Crystal	Space group	Case	Functional	Remark	Result	measured
SnGeSi2O8	C2	-	MACE-MPA-0 (machine-learned potential)	-	volume 17 Å³/atom	-
Ta3SbO10	Pm	-	TPSS	doubtful: it includes the strain energy of another functional's geometry	energy of formation -2.3 eV/atom	-
VTaNbC3	P3m1	-	PBEsol	-	energy of formation -0.6 eV/atom	-
ordered Hf$_{1.5}$Zr$_{0.5}$N	Cc, monoclinic	-	PBE	-	density of states within about 0.4 eV of the Fermi level 0.437 states/eV per atom; energy relative to the Amm2 order -0.184 meV/atom	-
YSc$_{2}$InP$_{4}$	I4/mmm, tetragonal	-	PBEsol	-	volume 20 Å³/atom	-
cuprite (cuprous oxide)	-	-1.2% equibiaxial strain in (001)	PBEsol	-	volume 13 Å³/atom	unstrained Cu2O (Pn-3m): volume = 12.97 Å³/atom (diffraction)
NaBe2Ge2	P4/nmm	on the lattice of CaBe2Ge2	PBE+D3	-	density of states within about 0.2 eV of the Fermi level 0.292 states/eV per atom	-
In2GaAlSb4	Pmm2	-	r²SCAN	-	hole mass (harmonic mean over directions) 0.074 m_e	-
SrAu$_{5}$	P6/mmm, hexagonal	ε_[0001] = +1.5%, uniaxial	LDA	-	density of states within about 0.2 eV of the Fermi level 0.289 states/eV per atom; energy relative to the unstrained cell 1.960 meV/atom; uniaxial stress, positive in tension 2.457 GPa	-
FeCo$_{2}$Ni$_{3}$	C2/m, monoclinic	at 5 gigapascals	PBEsol	-	net moment 1.3 μB/atom	-
Ta$_{5}$WN$_{6}$	Pmm2, orthorhombic	-	PBEsol	-	energy of formation -1.2 eV/atom	-
Ru$_{3}$Ga	P6$_{3}$/mmc, hexagonal	-	PBE	doubtful: the average over energy may be far from the value at the Fermi level itself, and can even change the other way	density of states within about 0.2 eV of the Fermi level 1.368 states/eV per atom	-
ordered Ge$_{0.75}$Si$_{0.25}$	C2/m, monoclinic	ε_[001] = +3%, uniaxial	LDA	-	lowest optical phonon at the zone centre (negative if imaginary) 60.64 cm⁻¹	-
CuSe	P42/mmc	-	LDA	-	volume 20 Å³/atom	CuSe (P63/mmc): volume = 19.31 Å³/atom (diffraction)
Zr$_{2}$TiGeO$_{8}$	Cm, monoclinic	at 20 gigapascals	r²SCAN	-	lattice constant a 12.31 Å; lattice constant b 3.704 Å; lattice constant c 6.567 Å; density 5.030 g/cm³; mean distance to the nearest neighbour 1.849 Å; shortest distance from O to its first shell of neighbours 1.744 Å	-
Ag$_{2}$Cu$_{2}$PF	P4mm, tetragonal	at 10 gigapascals	r²SCAN	-	volume 14 Å³/atom	-